Simulation summary

compound	space group	system	theory	atomic volume [Å³/atom]	experiment
orthorhombic PrCs3N2	Pbcn	no spin	r2SCAN	29.8	-
tetragonal AuAgCs2	I4_1/amd	-	r2SCAN	51.1	-
Eu2Y2Se5	C2/c	-	r2SCAN	29.4	-
trigonal Ta3N2	P321	-	r2SCAN	12.3	-
monoclinic VFeYLaO6	P2_1	-	r2SCAN+U	11.8	-
orthorhombic CuBa2Se3	Pnma	-	r2SCAN	29.3	-
monoclinic AlNi2BiO6	P2_1/c	-	r2SCAN+U+rVV10	10.2	-
monoclinic AlSc2BiTe5	Pm	-	r2SCAN+rVV10	31.5	-
monoclinic copper disulfide (CuS2)	P2/m	-	r2SCAN+rVV10	16.6	CuS2 (P21): volume 15.50 Å³/atom (293 K, diffraction)
tetragonal SnK2I6	I4/m	-	r2SCAN+rVV10	40.4	-
orthorhombic GaInCuNiCo2Ti2	Pmm2	-	r2SCAN	13.4	-
CoInSn2	P-3m1	-	r2SCAN	21.3	-